Calculated properties

Compound & Space group & System & Theory & Remark & Result & lab value \\
\hline
tetragonal CuHf₂As₃ & P-4m2 & - & DFT (r2SCAN) & without LO-TO splitting & highest optical phonon frequency at Γ 218 1/cm & - \\
rhombohedral Zr₃V₃Au₂ & R32 & - & PET-OMat-S (machine-learned potential) & - & formation enthalpy -0.1 eV per atom & - \\
rhombohedral HfGeS₂ & R-3m & - & PET-OMat-S (machine-learned potential) & - & formation enthalpy -0.9 eV per atom & - \\
trigonal CdZn₃Se₃Te & P3m1 & under uniaxial strain of +1.5% in the [11-20] direction & PBEsol+U & - & strain energy Es 0.677 meV atom⁻¹; σ (uniaxial, tension positive) 0.786 GPa & - \\
orthorhombic MgAg₃ & Pmmm & - & SevenNet-0 (machine-learned potential) & without LO-TO splitting & highest optical phonon frequency at Γ 227 1/cm & - \\
orthorhombic In₅NP₃As & Imm2 & under uniaxial strain of -3% in the [100] direction & DFT (r2SCAN) & - & softest optical mode frequency at q = 0 (negative if unstable) 45.48 1/cm & - \\
tetragonal Sr₂Ca₂Ru₄SiGe₃ & I4mm & under biaxial strain of +0.8% in the (001) plane & r2SCAN+SOC & - & DOS within ~0.4 eV of EF 0.381 states/eV per atom; strain energy Es 1.565 meV atom⁻¹; average in-plane stress (tensile positive) 1.307 GPa & - \\
Y2Si2S7 & C2/m & - & DFT (PBEsol) & - & electron band mass 0.41 m₀ & - \\
trigonal SrGeSeO₆ & P312 & cell parameters taken from SrGeTeO₆ & G0W0+BSE & - & Eb (lowest direct exciton) 1.357 eV; RI at 589 nm (incl. excitons) 1.886 & - \\
Co2NiIn3 & P4/mmm & - & BLYP & - & net spin moment 0.2 μB/atom & - \\
orthorhombic GaAlB₂Sb₄ & Pmm2 & under biaxial strain of +2% in the (001) plane & AM05 & - & calculated bandgap energy 0.0 eV & - \\
tetragonal zirconium(IV) oxide & - & under uniaxial strain of -1% in the [001] direction & DFT (r2SCAN) & without LO-TO splitting & highest optical phonon frequency at Γ 659 1/cm & unstrained ZrO2 (tetragonal, P42/nmc): highest zone-centre phonon 648 cm⁻¹ (powder, Raman spectroscopy) \\